DFT results

tetragonal Ti3MoC4 [I4/mmm] by HISS → electronic DOS in a window of about ±0.2 eV centered on the Fermi energy 0.220 states/eV per atom
hexagonal Na2Ga2GeSn [P-6m2] by SevenNet-l3i5 (machine-learned potential) → VRH shear modulus G 10.17 GPa, E_VRH 27.72 GPa, elastic constant C11 55.42 GPa, elastic constant C12 41.23 GPa, elastic constant C13 22.33 GPa, elastic constant C33 37.79 GPa
tetragonal O [P4_2/mnm], under 4 GPa by HSE06+D3(BJ) → calculated bandgap energy 2.75 eV
MnFePt2Ni4 [Pmm2] by r2SCAN meta-GGA → mass density 12.29 g/cc, mean nearest-neighbor separation 2.548 Å, length of lattice vector a 3.644 Å, cell parameter along the b axis 3.706 Å, length of lattice vector c 7.364 Å, ⟨d⟩ from the Pt site to its 12 NNs 2.628 Å
monoclinic ScAsO4 [P2_1/c] by vdW-DF-cx (remark: doubtful: it includes the strain energy of another functional's geometry) → heat of formation -2.19 eV atom⁻¹
hexagonal SrPd3Cu2 [P6/mmm] by PET-OMat-S (machine-learned potential) → average volume per atom 17.9 A^3/atom
Fe3Pt [P2/m] by RPA@PBEsol (remark: doubtful: it includes the strain energy of another functional's geometry) → heat of formation -0.16 eV atom⁻¹
orthorhombic Pb3SnSeTe2S [Fmm2] by PET-OMat-S (machine-learned potential) (remark: doubtful: the cells may differ in a second way, such as a distortion that only some of them made, so their differences needn't come from the stated change) → ΔE relative to the Pmm2 ordered structure (46% unlike pairs) -5.781 meV per atom
tetragonal Os2PO5 [I4_1/amd] by r2SCAN meta-GGA → mass density 8.683 g/cc, mean nearest-neighbor separation 1.742 Å, length of lattice vector a 5.426 Å, ⟨d⟩ from the Os site to its 6 NNs 2.107 Å
tetragonal LaAg2O4 [I4_1/a] by DFT (PBEsol) → average volume per atom 13.5 A^3/atom
hexagonal Co3Fe [P6_3/mmc] by PET-OMat-S (machine-learned potential) → heat of formation 0.02 eV atom⁻¹
Hg2Mg5S4Se3 [R3m], +3% biaxial strain in the (11-20) plane by r2SCAN meta-GGA → energy difference ΔE with respect to the unstrained lattice 11.51 meV per atom, average in-plane stress (σxx + σyy)/2 (tensile > 0) 2.521 GPa
Hf2HgC [Cmcm] by SOGGA → electronic DOS in a window of about ±0.2 eV centered on the Fermi energy 0.299 states/eV per atom
Nb4Cu3Rh [Pmmm] by DFT-LDA → calculated bandgap energy 0.00 eV
tetragonal Zn4NiCuGa2 [P4/mmm] by PET-OMat-S (machine-learned potential) (remark: doubtful: the cell is unstable against strain in DFT) → elastic constant C11 97.83 GPa, elastic constant C12 68.91 GPa, elastic constant C13 68.12 GPa, elastic constant C33 212.4 GPa, elastic constant C44 46.61 GPa
hexagonal Zr3Rh2Ga4 [P-6], under 8 GPa by rVV10 → average volume per atom 16.8 A^3/atom
orthorhombic In2CuTiS4 [Amm2] by MACE-MPA-0 (machine-learned potential) (remark: without LO-TO splitting) → highest optical phonon frequency at Γ 389 1/cm
orthorhombic In4CO4 [Cmc2_1] by TPSS → average volume per atom 19.2 A^3/atom
hexagonal Y3MnAl3Sn2 [P-62m] by MACE-MPA-0 (machine-learned potential) → average volume per atom 22.1 A^3/atom
orthorhombic HfSiO4 [Pmmm] by DFT (PBEsol) → average volume per atom 10.3 A^3/atom; vs measured: HfSiO4 (I41/amd): volume 10.73 Å³/atom (diffraction)
monoclinic MgCd3S4 [P2_1/m] by r2SCAN meta-GGA → average volume per atom 19.7 A^3/atom
Cu2CdSiTe4 [Aem2] by PET-MAD-S 1.6 (machine-learned potential) → VRH shear modulus G 17.45 GPa, E_VRH 46.80 GPa, νH 0.341, isotropic aggregate VP 3.564 km/s, isotropic aggregate VS 1.750 km/s, Debye temperature from elastic constants 191.9 K
PbBi2S4 [R-3m] by DFT-LDA → heat of formation -0.57 eV atom⁻¹
orthorhombic SnGeO4 [Cmmm] by DFT-LDA → VRH shear modulus G 113.1 GPa, E_VRH 292.4 GPa, νH 0.293, isotropic aggregate VP 7.562 km/s, isotropic aggregate VS 4.093 km/s
monoclinic SbAlO3 [Cm] by DSH → optical absorption threshold at 10 per micron 5.048 eV, R at 589 nm 12.12 %, refractive index n (λ = 589 nm) 2.068, extinction coefficient κ (λ = 589 nm) 0.000, refractive index n (λ = 193 nm) 2.342, extinction coefficient κ (λ = 193 nm) 0.750
rhombohedral CsTaBr6 [R-3] by DD-RSH-CAM → calculated bandgap energy 3.80 eV
monoclinic Sn2Pb3STe4 [C2/m] by r2SCAN meta-GGA → heat of formation -0.42 eV atom⁻¹
rhombohedral NaLi2Rh3S6 [R-3], under uniaxial strain of +1.6% in the [0001] direction by SevenNet-l3i5 (machine-learned potential) → average volume per atom 17.0 A^3/atom
cubic Eu2Pt [Fm-3m] by SevenNet-l3i5 (machine-learned potential) → lowest optical phonon frequency at Γ (imaginary shown as negative) 78.78 1/cm
cubic Ni3AuN [Pm-3m] by SevenNet-0 (machine-learned potential) → average volume per atom 11.2 A^3/atom
MnFeCo3Ni3 [Cmmm] by MEAM (force field) → average volume per atom 11.3 A^3/atom
tetragonal Au4Ga3Sb [I4/mmm] by BEEF-vdW → electronic DOS in a window of about ±0.2 eV centered on the Fermi energy 0.407 states/eV per atom